First-principles data

Crystal & Symmetry & System & Method & Remark & Maximum zone-center phonon frequency (no LO-TO splitting) [1/cm] & observed \\
\hline
cubic cadmium telluride & - & uniaxial strain ε = +1% along [001] & LDA & without LO-TO splitting & 154 & unstrained CdTe (F-43m): highest zone-centre phonon = 141 cm⁻¹ (Raman scattering) \\
CsCl-type ZnY & - & - & RPBE & without LO-TO splitting & 135 & - \\
WTi$_{4}$CN$_{4}$ & Imm2 & - & SevenNet-0 (machine-learned potential) & without LO-TO splitting & 540 & - \\
trigonal tellurium & P3$_{1}$21 & - & PBE+D3 & without LO-TO splitting & 128 & highest zone-centre phonon = 144 cm⁻¹ (crystalline tellurium (helical chains), Raman spectroscopy) \\
PbAlRh$_{4}$Zr$_{2}$ & R$\bar{3}$m & - & PET-OMAD-S (machine-learned potential) & without LO-TO splitting & 330 & - \\
SrTiO3 & Amm2 & - & PBEsol & without LO-TO splitting & 544 & SrTiO3 (cubic perovskite, Pm-3m): highest zone-centre phonon = 546 cm⁻¹ (earlier experimental reports) \\
SnHfO$_{4}$ & Cmmm & uniaxial strain ε = +1% along [001] & PET-OMat-S (machine-learned potential) & without LO-TO splitting & 734 & - \\
L10 AuAg & P4/mmm & +1.5% uniaxial strain along [100] & PBE & without LO-TO splitting & 146 & - \\
BaSiO$_{2}$S & P4/mmm & - & MACE-MPA-0 (machine-learned potential) & without LO-TO splitting & 367 & - \\
Nb$_{2}$TaCN$_{2}$ & P3m1 & - & MACE-MPA-0 (machine-learned potential) & without LO-TO splitting & 530 & - \\
Ga4TeSeS2 & P3m1 & -3% biaxial strain in the (0001) plane & PET-MAD-S 1.6+D3(BJ) (machine-learned potential) & without LO-TO splitting & 356 & - \\
MgPbHfTiO6 & F-43m & - & AM05 & without LO-TO splitting & 872 & - \\
ordered Ge$_{0.125}$Si$_{0.875}$ & Pm & uniaxial strain ε = -1.2% along [001] & PBEsol & without LO-TO splitting & 501 & - \\
Cd5HgS2Se4 & P3m1 & - & PET-OMat-S (machine-learned potential) & without LO-TO splitting & 270 & - \\
zinc-blende indium antimonide & - & +3% (001) biaxial strain & PBEsol & without LO-TO splitting & 170 & unstrained InSb (F-43m): highest zone-centre phonon = 184.8 cm⁻¹ \\
hcp Rh & P63/mmc & +1.6% uniaxial strain along [11-20] & MEAM (force field) & without LO-TO splitting & 319 & - \\
hexagonal molybdenum phosphide & - & - & PBE & without LO-TO splitting & 401 & highest zone-centre phonon = 409 cm⁻¹ (single crystal, Raman at room temperature) \\
InPt$_{5}$Si & P4/mmm & - & PBE & without LO-TO splitting & 351 & - \\
IrLaSi$_{3}$ & I4mm & -3% (001) biaxial strain & PBEsol & without LO-TO splitting & 402 & - \\
rhombohedral Sb & R-3m & - & CHGNet 0.3.0 (machine-learned potential) & without LO-TO splitting & 54 & highest zone-centre phonon = 155.8 cm⁻¹ (single crystal, 7 K, femtosecond pump-probe reflectivity) \\
WNb$_{2}$TaC$_{4}$ & R3m & - & PET-OMAD-S (machine-learned potential) & without LO-TO splitting & 696 & - \\
SnZrBa$_{2}$O$_{6}$ & P4/mmm & (001) plane strained biaxially by +2.4%, remaining dimensions unchanged & PBEsol & without LO-TO splitting & 702 & - \\
FePt2Ni & P4/mmm & - & PBEsol & without LO-TO splitting & 234 & - \\
GaPb3 & Fm-3m & - & PET-OMat-S (machine-learned potential) & without LO-TO splitting & 65 & - \\
indium monoselenide & - & 2D sheet & LDA & without LO-TO splitting & 235 & - \\
AuNa$_{2}$P & Cmcm & +1% strain along the [001] axis, no transverse cell relaxation & PET-MAD-S 1.6 (machine-learned potential) & without LO-TO splitting & 341 & - \\
GaZnPS & R3m & - & PBEsol & without LO-TO splitting & 372 & - \\
Ba$_{3}$GeSe$_{4}$ & Pm$\bar{3}$m & with the lattice vectors of Ba$_{3}$GeS$_{4}$ & MACE-MPA-0 (machine-learned potential) & without LO-TO splitting & 163 & - \\
Li$_{6}$NBi & P$\bar{6}$m2 & - & PET-OMat-S (machine-learned potential) & without LO-TO splitting & 552 & - \\
magnesium orthostannate & P$\bar{3}$m1 & - & MACE-MPA-0 (machine-learned potential) & without LO-TO splitting & 673 & - \\
lanthanum yttrium oxide & P3m1 & uniaxial strain ε = +1% along [11$\bar{2}$0] & PBEsol & without LO-TO splitting & 493 & - \\
AlPbS$_{2}$F & P4/mmm & shear strain of +4.5% between the [001] and [100] directions & PBEsol & without LO-TO splitting & 464 & - \\